Within r2SCAN with spin-orbit coupling, Bi3Te [Pmm2] is found to have a Fermi-surface-averaged spin splitting in r²SCAN of 59 meV.
Ir5La8Ba [I4/m] was studied in r²SCAN, where its ΔEf equals -0.5 eV atom⁻¹.
UCa2O5 [P2_1/c] was studied in r²SCAN, where its B0 equals 99 GPa.
Within Ziman's formula (on r2SCAN's electron-phonon coupling, with PBEsol's spin-orbit correction), AuPb2Sn [I-42m] is found to have a r2SCAN phonon-limited temperature coefficient of resistivity α at 300 K with any correction for spin-orbit coupling of 0.336 % per K.
wurtzite CdS [P6_3mc] was studied in r2SCAN+rVV10, where its ΔEf equals -0.8 eV atom⁻¹. In the lab, it shows a formation enthalpy of -144 kJ/mol, or -0.746 eV/atom (298 K).
Within r2SCAN+rVV10, Al3GaP4 [P-43m] is found to have a net magnetization of 0.0 μB per atom.
Ca5Si2N6 [C2/m] was studied in DD-r2SCANH, where its lowest direct band-to-band transition energy minus band gap in DD-r2SCANH equals 0.04 eV.
Within DD-r2SCANH with spin-orbit coupling, trirutile MgSb2O6 is found to have a computed band gap of 4.5 eV. Measurements on MgSb2O6 (P42/mnm) find an optical gap of 4.05 eV (the middle of three measurements from 3.86 to 4.3 eV, at an unstated temperature).
Within r²SCAN, GaHg2CuS4 [I-4] is found to have a lattice contribution to the thermal conductivity at 300 K, maximized over direction (Boltzmann equation, r2SCAN functional) of 0.90 W/(m K).
In3CrO6 [Ia-3] was studied in r2SCAN+U, where its B0 equals 179 GPa.
wurtz-kesterite SnZnLi2Se4 was studied in Boltzmann equation in r2SCAN+rVV10, where its wave-like tunneling fraction of the lattice thermal conductivity at 300 K from the Boltzmann transport equation with r2SCAN equals 2.10 %, its lattice thermal conductivity anisotropy ratio κ_max/κ_min at 300 K (BTE, r2SCAN) equals 1.24, its smallest principal value of the lattice thermal conductivity tensor at 300 K from the Boltzmann transport equation with r²SCAN equals 4.29 W/(m K), its mean relative phonon linewidth at 300 K (dispersion-corrected r2SCAN) equals 1.3 % and its average κL at 300 K (BTE, r2SCAN) equals 4.73 W/(m K).
Within r2SCAN+rVV10, Nb4TaC4 [I4/m] is found to have an elastic shear modulus of 171 GPa and an E-modulus of 422 GPa.
AlInCu2Se2S2 [P1] was studied in HSE06, where its computed minimum vertical gap between the valence and conduction bands equals 1.77 eV, its ρ equals 4.71 g/cm3 and its energy relative to competing phases equals 40 meV atom⁻¹.
Within phonons alone in r2SCAN, at 300 K, Sc2Cu3Al5 [Cmc21] is found to have an electronic mean free path ℓ at T = 300 K calculated with r²SCAN of 7.7 nm.
Sn2NiSr [Cmcm] was studied in r2SCAN+rVV10, where its volume equals 24 Å^3/atom.
The (001) surface of K2Ga3 [I4/mmm] was studied in r²SCAN, where its γ_surf equals 0.3 J m⁻².
Within HSE06, VMnO4 [Cmcm] is found to have a computed minimum vertical gap between the valence and conduction bands of 2.96 eV, a ρ of 4.00 g/cm3 and an energy relative to competing phases of 9 meV atom⁻¹.
Nd5Mg2 [C2/c] was studied in r2SCAN+rVV10, where its ΔEf equals 0.0 eV atom⁻¹.
Within HSE06, RbLaS4 [P4/nbm] is found to have a volume of 27 Å^3/atom.
Within Boltzmann equation in r2SCAN+rVV10, 1T-HfS2 is found to have a wave-like tunneling fraction of the lattice thermal conductivity at 300 K from the Boltzmann transport equation with r2SCAN of 1.00 %, a smallest principal value of the lattice thermal conductivity tensor at 300 K from the Boltzmann transport equation with r²SCAN of 2.96 W/(m K), an average phonon linewidth-to-frequency ratio at 300 K from the Boltzmann transport equation with r2SCAN of 2.80 % and an average κL at 300 K (BTE, r2SCAN) of 13.62 W/(m K).
Within r²SCAN, the (110) surface of Li3Pb [Fm-3m] is found to have a WF of 3.8 eV.
paramelaconite (Cu4O3) was studied in Boltzmann equation in r2SCAN+U, where its coherence fraction κC/κL at 300 K (r2SCAN+U, BTE) equals 2.40 % and its mean phonon Γ/ω (r2SCAN+U, 300 K) equals 1.0 %.
Within r2SCAN+rVV10, InScTe3 [Pnma] is found to have a ΔEf of -0.9 eV atom⁻¹.
Within r²SCAN, ScInS3 [Fddd] is found to have a high-frequency dielectric constant ε∞ (r2SCAN) of 7.05.